Simulation summary

Sr4ZnIr3O12 (space group P-1) was studied in time-dependent r²SCAN, where its energy loss at the strongest EEL peak by time-dependent density functional theory equals 32.0 eV.
Within r2SCAN, TiTa3 (space group Fm-3m) is found to have a total magnetic moment per atom of 0.29 Bohr magnetons per atom.
Co5Ga6 (space group Immm) was studied in r²SCAN, from the Fermi surface, where its average plasma frequency equals 2.90 eV.
Within HSE06, orthorhombic perovskite KCaF3 is found to have a theoretical bandgap of 8.98 eV. When it is measured, the band gap is 10.86 eV.
VSe (space group P6_3/mmc) was studied in r²SCAN, quasi-harmonic to first order, where its r2SCAN-calculated average linear thermal expansivity at room temperature equals 11.0 ppm/°C, its r²SCAN mean coefficient of linear thermal expansion (CLTE) between 300 and 1000 K equals 11.6 ppm/°C, its r2SCAN Grüneisen parameter γ at room temperature equals 1.30 and its thermal pressure coefficient αK_T at room temperature calculated with r²SCAN equals 2.72 MPa/K.
Within harmonic phonons in HSE06 (with PBEsol+U's Born charges), Ca3Mo2O7 (space group Cmc2_1) is found to have an average vibrational frequency calculated with the HSE06 hybrid functional of 332 cm⁻¹, a ZPE (HSE06) of 61.8 meV atom⁻¹, a HSE06-calculated lowest vibrational frequency among modes that double the unit cell (negative for an unstable mode) of 57 cm⁻¹, a maximum phonon frequency (HSE06) of 748 cm⁻¹, a HSE06-calculated single-axis √⟨u²⟩ of O at T = 0 K of 0.057 Å and an O mean force constant ⟨F⟩ from HSE06 of 184 N/m.
Within Boltzmann equation in r²SCAN, with Sn's mass set to 178.5, TiSn2O6 (space group P4_2/mnm) (temperature: 300, mass of: Sn, mass: 178.5) is found to have a wave-like tunneling fraction of the lattice thermal conductivity at room temperature from the Boltzmann transport equation in r2SCAN with the mass of one element altered of 2.39 %, a 4-phonon to total scattering rate ratio τ_4ph⁻¹/τ_tot⁻¹ for heat-carrying modes with one element's mass rescaled (phonon BTE, r2SCAN, 300 K) of 3.7 %, a mean free path above which phonons carry half of the heat at room temperature (Boltzmann transport equation, r²SCAN, altered mass for one element) of 77.7 nm, a BTE-calculated LTC along the a axis at room temperature using r2SCAN with one element assigned a different mass of 16.72 W/m·K, a b-direction κ_ph at room temperature from the Peierls–Boltzmann equation at the r²SCAN level, with one element assigned a different atomic mass of 16.72 W/m·K and a κ_ph ∥ c (300 K, phonon BTE, DFT-r2SCAN, modified mass for one element) of 19.09 W/m·K.
Within evGW0 from r²SCAN, Sr2Mg(BO3)2 (space group C2/m) is found to have a minimum direct band gap (evGW0) of 8.30 eV. When it is measured, the optical gap is 7.21 eV (single crystal, UV cut-off edge in transmission).